Calculated properties

1. Sr2Ca2Cd2P2BiSb (space group Cm): r2SCAN meta-GGA electron band mass 0.16 mₑ
2. Ba3Tl2O5Se (space group P4/mmm): HSE06 hybrid DFT calculated VBM–CBM gap 0.0 eV
3. B2PSb (space group R3m), +2% uniaxial strain along [11-20], other dimensions held: optB88-vdW strain energy 4.640 meV atom⁻¹, uniaxial stress (tension positive) 4.870 GPa
4. Hg2Mg2Se3Te (space group P-4m2): DFT-LDA volume per atom 28 A^3/atom
5. Zn3Si (space group P6_3/mmc): HSE06 hybrid DFT softest optical mode frequency at q = 0 (negative if unstable) -48.57 cm^-1
6. Rb2SrIn (space group P4/mmm): HSE06 hybrid DFT stiffness matrix element C44 3.86 GPa, νH 0.331, longitudinal wave velocity of the polycrystalline aggregate 1.889 km/s, isotropic aggregate VS 0.950 km/s, Debye temperature from elastic constants 82.12 K
7. CaMg5Se6 (space group C2/m), at 4 GPa: DD-RSH-CAM calculated VBM–CBM gap 3.5 eV
8. ordered NaBr0.75I0.25 (space group I-42m): r2SCAN meta-GGA static dielectric constant ε0 4
9. aluminum arsenate (space group F-43m): BLYP volume per atom 21 A^3/atom; vs observed: AlAsO4 (P3121): volume = 13.61 Å³/atom (173 K, diffraction)
10. TiZrC (space group R-3m): DFT (PBEsol) N(E) within ~0.2 eV of EF 0.543 states/eV per atom, direction-averaged Drude plasma frequency 3.520 eV, bare in-plane plasma frequency ωp,ab 3.893 eV, c-axis Drude plasma frequency 2.619 eV, (ρλ)_avg over directions 15.66 10⁻¹⁶ Ω m², basal-plane ρλ 13.00 10⁻¹⁶ Ω m²
11. Ir2In2B (space group Immm): r2SCAN meta-GGA enthalpy of formation -0.3 eV atom⁻¹
12. Sc4IrZn3 (space group P4/mmm): PET-OMat-S (machine-learned potential) bulk modulus B 88 GPa
13. TiSiC2 (space group R3m), at 3 GPa: PET-OMat-S (machine-learned potential) volume per atom 12 A^3/atom
14. La3As2Sb (space group P-3m1): MACE-MPA-0 (machine-learned potential) enthalpy of formation -1.5 eV atom⁻¹
15. TiRuRhIn (space group F-43m): HSE06 hybrid DFT N(E) within ~0.2 eV of EF 0.062 states/eV per atom
16. Be3Cd2Zn2S7 (space group R3m): r2SCAN meta-GGA softest optical mode frequency at q = 0 (negative if unstable) 32.51 cm^-1, lattice thermal conductivity (κxx + κyy + κzz)/3 at 300 K 8.102 W m-1 K-1, κph(300 K) perpendicular to the c axis 9.670 W m-1 K-1, lattice thermal conductivity parallel to c (300 K) 4.965 W m-1 K-1, isotopically pure lattice thermal conductivity κ_pure at 300 K, averaged over x, y and z 8.477 W m-1 K-1
17. NbVRh4Sn2 (space group Cmmm): optPBE-vdW (remark: not the ground state) N(E) within ~0.4 eV of EF 0.725 states/eV per atom, near-EF spin polarization 35.32 %, maximum local spin moment 1.571 μB, enthalpy of mixing ΔH_mix from the I4/mmm end members VRh2Sn and NbRh2Sn -0.830 meV atom⁻¹
18. bismuth niobate (space group Cmc2_1): HISS (remark: without LO-TO splitting) highest-frequency Γ mode without LO–TO splitting 934 cm^-1; vs observed: BiNbO4 (Pnna): highest zone-centre phonon = 894 cm⁻¹ (powder, Raman scattering at room temperature)
19. CdScSbTe (space group R3m): DFT-LDA enthalpy of formation -0.4 eV atom⁻¹
20. VCr2 (space group Fd-3m), on the lattice of NbCr2: DFT (PBEsol) (remark: without LO-TO splitting) highest-frequency Γ mode without LO–TO splitting 389 cm^-1
21. stannite-type Cu2ZnSiTe4, +0.75% uniaxial strain along [110]: B3LYP calculated direct gap Eg,dir 1.222 eV, strain energy 0.332 meV atom⁻¹, uniaxial stress (tension positive) 0.490 GPa; vs observed: unstrained Cu2ZnSiTe4 (tetragonal, I-42m): band gap = 1.47 eV
22. CsInS2 (space group C2/c): TASK calculated direct gap Eg,dir 4.309 eV
23. Sc6AlGaSi4 (space group C2/m), -1.6% biaxial strain in the (001) plane: vdW-DF2 N(E) within ~0.4 eV of EF 0.596 states/eV per atom, strain energy 7.095 meV atom⁻¹, avg. in-plane stress (+ = tension) -3.590 GPa
24. ScInAl2N4 (space group P-4m2), -2.4% biaxial strain in the (100) plane: DFT (PBEsol) calculated direct gap Eg,dir 1.985 eV
25. arsenic triselenide (space group P-3m1): r2SCAN+D3(BJ) enthalpy of formation -0.1 eV atom⁻¹; vs observed: As2Se3 (P21/c): formation enthalpy = -86.11 kJ/mol (powder, 298.15 K, fluorine combustion calorimetry)
26. La3Tl2Zn (space group P-3m1): DFT-LDA (remark: doubtful: it includes the strain energy of another functional's geometry) enthalpy of formation -0.4 eV atom⁻¹
27. Cs3Ag3P2 (space group R-3m): DFT (PBEsol) (remark: without LO-TO splitting) highest-frequency Γ mode without LO–TO splitting 308 cm^-1
28. Zr4GaC2S (space group P-6m2): DFT (PBEsol) (remark: doubtful) ρph(300 K) in the ab plane 21.35 μΩ·cm
29. Pt4InGa3Ge4 (space group P-43m): r2SCAN+SOC N(E) within ~0.4 eV of EF 0.287 states/eV per atom
30. InGaBP3 (space group P3m1), +1% biaxial strain in the (0001) plane, other dimensions held: DFT (PBEsol) calculated VBM–CBM gap 0.2 eV
31. Mg4RhCu3 (space group P4/mmm): r2SCAN meta-GGA ρph(300 K) in the ab plane 7.698 μΩ·cm, 300 K lattice-scattering resistivity along c 9.008 μΩ·cm, electron-phonon interaction constant lambda 0.298, mean free path of electrons at 300 K 12.61 nm
32. MgSc2HfO6 (space group R-3): r2SCAN meta-GGA lattice constant a 5.396 angstrom, c-axis lattice parameter 14.37 angstrom, mass per unit volume 5.344 g cm⁻³, average nearest-neighbor distance ⟨dNN⟩ 2.061 angstrom